Computed values

cubic perovskite LaAlO3, ε_biax = +3% in the (110) plane
functional: PBE
energy relative to the unstrained structure: 24.05 meV/atom
avg. in-plane stress (+ = tension): 11.13 GPa

VWN2Se2 (P4/mmm)
functional: PBE+D3(BJ)
largest single-site spin moment (m_max): 0.926 μ_B

TiS2 (P-3m1)
functional: PBE+D3(BJ)
cell volume per atom: 17.9 A^3/atom
experimental value: volume 18.96 Å³/atom (diffraction)

Ge2Sb2Se5 (Cm), biaxially strained by +1.6% in the (010) plane, cell otherwise fixed
functional: r2SCAN
average nearest-neighbor distance ⟨dNN⟩: 2.621 Å
shortest Ge–X distance (X in the first shell): 2.515 Å
largest Ge–ligand distance in the first coordination shell: 3.400 Å

Pb2HfRuO6 (P4/mmm)
functional: SevenNet-0 (machine-learned potential)
remark: without LO-TO splitting
maximum zone-center phonon frequency (no LO-TO splitting): 640 cm^-1

InSe, 2D sheet
functional: PBE
average in-plane Young's modulus Y2D: 47.14 N/m

GeP2Se4 (I-4m2)
functional: LDA
remark: doubtful
density of states N(E) averaged over approximately EF ± 0.2 eV: 0.262 states/eV per atom

ScTlS2 (P6_3/mmc)
functional: r2SCAN
length of lattice vector a: 3.785 Å
lattice parameter c: 14.96 Å
mass per unit volume: 5.607 g cm⁻³
average nearest-neighbor distance ⟨dNN⟩: 2.750 Å
shortest Tl–X distance (X in the first shell): 3.192 Å
largest Tl–ligand distance in the first coordination shell: 3.192 Å
experimental value: a = 3.761, c = 14.942 Å (powder)

ScTaSe2Te2 (P-6m2)
functional: LAK
density of states N(E) averaged over approximately EF ± 0.2 eV: 0.799 states/eV per atom

CdMgSSe (Pmm2)
functional: HSE06+D3(BJ)-ATM+SOC
theoretical minimum vertical band gap: 2.561 eV

ordered InSe0.5S0.5 (P-6m2)
functional: rev-vdW-DF2
ΔEf: -0.57 eV/atom

RbH8InN4 (P4/n)
functional: SevenNet-l3i5+D3(BJ) (machine-learned potential)
lowest optical-branch frequency at the BZ center (negative for an imaginary mode): 36.06 cm^-1

BaTi3O6 (P4/mmm)
functional: PBEsol
length of lattice vector a: 3.917 Å
lattice parameter c: 7.632 Å
mass per unit volume: 5.345 g cm⁻³
average nearest-neighbor distance ⟨dNN⟩: 2.064 Å

TaCrN2 (Pmm2), on the lattice of TaWN2
functional: PBE
remark: doubtful
spin polarization near the Fermi level: 67.08 %

Ga5AlP5Sb (P3m1)
functional: GFN1-xTB (tight binding)
bulk elastic modulus: 67 GPa

Cr4GaAlC2 (P-6m2)
functional: r2SCAN
density of states N(E) averaged over approximately EF ± 0.2 eV: 0.691 states/eV per atom

CSi2 (C2/m), ε_biax = -0.8% in the (100) plane
functional: CHGNet 0.3.0 (machine-learned potential)
cell volume per atom: 13.2 A^3/atom

ordered Hf0.5Ti0.5N (P-6m2)
functional: PET-OMAD-S (machine-learned potential)
lowest optical-branch frequency at the BZ center (negative for an imaginary mode): 184.3 cm^-1

Ni3SO6 (R3)
functional: LDA+U
remark: not the ground state
largest single-site spin moment (m_max): 1.698 μ_B

Bh-ordered CoPt, external pressure of 2 GPa
functional: PBEsol
cell volume per atom: 13.0 A^3/atom
experimental value: CoPt (P4/mmm) at ambient pressure: volume 13.34 Å³/atom (diffraction)

La2LuAlO6 (C2/m), ε = -3.6% along [010], all other strain components zero
functional: optB88-vdW
remark: doubtful
harmonic average of the effective mass of holes over crystal directions: 1.300 m_e

W4Se7Te (P3m1), +3% biaxial strain in the (0001) plane
functional: PBE
theoretical band gap: 0.37 eV

Hf3TaTi2N6 (C2/m)
functional: optB88-vdW
theoretical band gap: 0.00 eV

Pb3HgSe4 (Pm)
functional: PET-OMat-S+D3(BJ) (machine-learned potential)
cell volume per atom: 33.8 A^3/atom

TaWCrC (P-3m1), ε = +2.4% along [0001], all other strain components zero
functional: LDA
density of states N(E) averaged over approximately EF ± 0.2 eV: 0.879 states/eV per atom
energy relative to the unstrained structure: 8.740 meV/atom
tension-positive uniaxial stress: 9.563 GPa

K2Ni6O7 (P42/mnm)
functional: r2SCAN
largest single-site spin moment (m_max): 1.630 μ_B

FePt (Pm-3m)
functional: PBEsol
remark: not the ground state
ΔEf: -0.01 eV/atom
experimental value: FePt (P4/mmm): formation enthalpy -46 kJ/mol, or -0.2384 eV/atom (high-temperature direct synthesis calorimetry)

CaSnZr2O6 (P4/mmm)
functional: SevenNet-l3i5 (machine-learned potential)
lowest optical-branch frequency at the BZ center (negative for an imaginary mode): -179.4 cm^-1

WNbAl10 (P312)
functional: vdW-DF
remark: doubtful
density of states N(E) averaged over approximately EF ± 0.4 eV: 0.290 states/eV per atom

Ba2HfZrO6 (P4/mmm)
functional: r2SCAN+rVV10
remark: doubtful: it includes the strain energy of another functional's geometry
ΔEf: -3.69 eV/atom

PtRuGeSi (Pm)
functional: PBE
cell volume per atom: 15.3 A^3/atom

WS2 (P6_3/mmc), external pressure of 3 GPa
functional: PBE+D3(BJ)
volumetric change: -4.474 %